triclinic Na4P4O12·4H2O: theory against experiment

Volume. Calculations give 11.11 Å³/atom with r2SCAN+rVV10, 11.4 Å³/atom with r2SCAN meta-GGA and 11.56 Å³/atom with the RPA on the volume (on PBEsol's orbitals). Measurements give 11.60 Å³/atom (diffraction).